DFT results

Formula & Symmetry & System & experiment & Functional & Remark & Result \\
\hline
B2 I8 Zn1 & P$\bar{3}$m1 & - & - & LDA & - & electron effective mass 0.63 m_e \\
Cu2 O1 & Pn$\bar{3}$m & - & - & PET-OMat-S (machine-learned potential) & - & lowest optical phonon at the zone centre (negative if imaginary) 42.60 cm⁻¹ \\
Sr3CdIrO6 & R-3c & - & - & LDA & - & magnetic moment 0.07 μB/atom \\
N4 Si3 & Fd$\bar{3}$m & at the lattice parameters of Ge$_{3}$N$_{4}$ & unstrained N4 Si3 (cubic spinel, Fd-3m): band gap 4.8 eV (powder, soft X-ray absorption and emission spectroscopy) & GGA-PBE & - & computed smallest direct gap 2.788 eV \\
La1 O3 Y1 & P3m1 & at a pressure of 7.5 GPa & - & GGA-PBEsol & - & change in volume -5.123 % \\
rutile SnO$_{2}$ & P4$_{2}$/mnm & - & electron mass 0.3 m_e (density-of-states) & optB88-vdW & - & electron effective mass 0.15 m_e \\
Bi1 In2 P2 Sc1 & P$\bar{6}$m2 & - & - & LDA & - & density of states within about 0.2 eV of the Fermi level 0.574 states/eV per atom \\
Cu1 Hf5 Sn3 & P6$_{3}$/mcm & (0001) in-plane biaxial strain of +2% & - & GGA-PBE & doubtful: it includes the strain energy of another functional's geometry & energy relative to the unstrained cell -7.655 meV/atom \\
Cr1 Mn3 Na1 O8 & P$\bar{1}$ & - & - & PET-OMat-S (machine-learned potential) & - & bulk modulus 53 GPa \\
Co1 Fe2 Pt1 & Pmm2 & - & - & EAM (force field) & doubtful: it relaxed to a cell whose proportions differ from the given one's by over 8%; without LO-TO splitting & highest zone-center phonon 316 cm-1 \\
S1 Se1 Sn1 & R3m & uniaxial strain ∥ [1$\bar{1}$00]: +1.6%, transverse dimensions constant & S1 Se1 Sn1 (alloy, P-3m1): band gap 1.59 eV (nanostructure, diffuse reflectance) & PBE0@PBE & - & computed band gap 1.86 eV \\
Pb7SnS4Se4 & Cmmm & - & - & GGA-PBE & doubtful: it includes the strain energy of another functional's geometry & formation energy -0.53 eV/atom \\
SnPb2SeTe2 & P-3m1 & -1.2% uniaxial strain along [11-20] & - & r²SCAN & - & computed smallest direct gap 0.594 eV \\
Hf1 Si4 Ti3 & P2$_{1}$/m & -0.75% [100] uniaxial strain & - & GGA-PBE & - & volume 15.5 Å³/atom \\
O3 Sc1 Ti1 & Pm$\bar{3}$m & at a pressure of 4 GPa & - & GGA-PBEsol & - & volume 10.8 Å³/atom \\
Ca1 Li2 O4 Si1 & I$\bar{4}$2m & at a pressure of 7.5 GPa & - & GGA-PBE & - & electron effective mass 0.51 m_e \\